Cd3HgTe4 (space group Pmm2) | evGW0@r2SCAN | calculated smallest direct gap: 1.025 eV [experiment: Cd0.75Hg0.25Te (alloy, F-43m): optical gap = 1.15 eV (film, electrodeposited as x = 0.72, annealed at 300 C with Hg loss, optical absorption)]
vacancy-ordered double perovskite Cs2TeBr6, [001] axis strained by +1.5%, remaining dimensions unchanged | r2SCAN0 | calculated smallest direct gap: 3.825 eV
SnPb3S2Se2 (space group Pmm2) | mBJ (remark: doubtful) | harmonic mean of the directional hole effective masses: 0.137 m0
NbIn3P2Cl2 (space group Fmm2) | MS2 | DOS within ~0.2 eV of E_F: 0.107 states/eV per atom
WSn2 intermetallic (space group Fddd) | PBEsol | modulus of rigidity (Hill average): 80.23 GPa | Young's modulus (Voigt–Reuss–Hill average): 202.0 GPa | ν_VRH: 0.259 | longitudinal acoustic velocity (polycrystalline average): 4.655 km s⁻¹ | transverse elastic wave velocity in the polycrystal: 2.656 km s⁻¹ | Debye characteristic temperature from elastic data: 321.1 K
ordered Ga0.6Al0.4As (space group I-4m2) | r²SCAN | cell volume per atom: 22.8 Å3/atom
yttrium tantalum selenide Y3TaSe7 (space group Cmcm) | HSE06 | calculated smallest direct gap: 1.109 eV
yttrium cobalt bismuth antimonide Y6CoBiSb (space group P-6), (10-10) biaxial strain, ε = +1% | r²SCAN | strain-induced change in total energy: 1.623 meV/atom | half-trace of the in-plane stress tensor (compression negative): 0.825 GPa
PtCo3Al4 intermetallic (space group P4/mmm), +0.75% [110] uniaxial strain | r²SCAN | 589 nm reflectivity: 45.92 % | RI at 589 nm: 2.530 | optical constant k at λ = 589 nm: 2.500 | RI at 193 nm: 2.381 | optical constant k at λ = 193 nm: 2.170
molybdenum tin selenide Mo15Sn2Se19 (space group R-3c), (0001) biaxial strain, ε = -1% | HSE06 | strain-induced change in total energy: 0.867 meV/atom | half-trace of the in-plane stress tensor (compression negative): -0.610 GPa
Pd6AuPt (space group P4/mmm) | r²SCAN | cell volume per atom: 15.2 Å3/atom
KBrF6 (space group R-3m) | r²SCAN | E_f: -1.57 eV per atom
Pd5In (space group Cmmm), +1.2% shear strain between [010] and [100] | PBEsol | calculated band gap E_g: 0.00 eV
MgLi2GeS4 (space group I-42m), on the lattice of MgLi2SnS4 | DD-r2SCANH | calculated band gap E_g: 4.40 eV
Cr6IrRh intermetallic (space group Pm-3), (001) biaxial strain, ε = -1% | v2-sregTM | DOS within ~0.2 eV of E_F: 1.501 states/eV per atom
CuFeBi intermetallic (space group P4/nmm), [001] axis strained by +1.6%, remaining dimensions unchanged | HSE06 | calculated band gap E_g: 0.00 eV
cubic RuSrO3 (space group Pm-3m) | r²SCAN | magnetic moment: 0.43 μ_B/atom [experiment: RuSrO3 (orthorhombic perovskite, Pnma): saturation moment per atom = 0.32 μB (single crystal, magnetization)]
tantalum hafnium nitride TaHf7N4 (space group P3m1) | MACE-MPA-0 (machine-learned potential) | lowest Γ-point phonon frequency excluding acoustic modes (imaginary reported as negative): 35.16 cm-1
C2H2N2O (space group Pnma) | HSE06+D3(BJ) | calculated smallest direct gap: 5.373 eV | harmonic mean of the directional hole effective masses: 3.533 m0
NbRuCo4 intermetallic (space group F-43m) | PET-OMat-S (machine-learned potential) | E_f: -0.07 eV per atom
MnAlGe (space group I4mm) | rSCAN | E_f: -0.07 eV per atom
MnGa2BiO8 (space group Cmmm), on the lattice of MnGa2SbO8 | HSE06 | largest on-site spin moment: 2.582 μB
zinc-blende BeTe, (111) biaxial strain, ε = +1.6% | LDA | CBM effective mass: 0.36 m0
ordered Ag2Sn0.5Si0.5S3 (space group Cm) | HSE06 (remark: doubtful: it includes the strain energy of another functional's geometry) | E_f: -0.38 eV per atom